DFT results

crystal, symmetry, functional, B0 [GPa], observed
BaV6O11, P6_3/mmc, revPBE, 173, -
Ba4Ru3O10, Cmce, rev-vdW-DF2, 108, bulk modulus 113.3 GPa (X-ray diffraction to 5.4 GPa)
hcp cadmium, -, "rVV10, Reuss's bound, as under hydrostatic pressure", 37, bulk modulus 46.7 GPa (hcp)
ilmenite (iron(II) titanate), -, rev-vdW-DF2, 190, "bulk modulus 170 GPa (ilmenite, 298 K)"